## HgPbS2 (space group R-3m)
LDA results
V/N: 22 Å^3/atom

## calcite-type CNiO3, (0001)-plane biaxial strain: +0.5%
SevenNet-0 (machine-learned potential) results
V/N: 9 Å^3/atom
experiment: unstrained CNiO3 (R-3c): volume 8.98 Å³/atom (diffraction)

## ZrNb2CN2 (space group P3m1)
PET-OMAD-S (machine-learned potential) results
V/N: 11 Å^3/atom

## ZnCdW2O6 (space group R32)
GGA-PBEsol results
V/N: 11 Å^3/atom

## ordered Sc0.8Ga0.2N (space group C2/m)
PET-OMAD-S (machine-learned potential) results
V/N: 11 Å^3/atom

## KLuS2 (space group R-3m), (10-10)-plane biaxial strain: +1.5%
PET-OMat-S+D3(BJ) (machine-learned potential) results
V/N: 25 Å^3/atom
experiment: unstrained KLuS2 (R-3m): volume 24.61 Å³/atom (301 K, diffraction)

## GeN2OSi (space group Cc), (001)-plane biaxial strain: +1.5%
MACE-MPA-0 (machine-learned potential) results
V/N: 14 Å^3/atom

## O4TaY (space group P21)
GGA-PBEsol results
V/N: 12 Å^3/atom
experiment: O4TaY (P2/c): volume 12.25 Å³/atom (diffraction)

## CGe7Sn8 (space group F-43m)
PET-OMat-S (machine-learned potential) results
V/N: 28 Å^3/atom

## AsSSe2Tl3 (space group Cm), pressure: 4 GPa
SevenNet-l3i5 (machine-learned potential) results
V/N: 26 Å^3/atom

## Mg5O6Zn (space group Cmmm), pressure: 8 GPa
PBEsol+D3(BJ) results
V/N: 9 Å^3/atom

## ZrTiN2 (space group P4/mmm)
LDA results
V/N: 11 Å^3/atom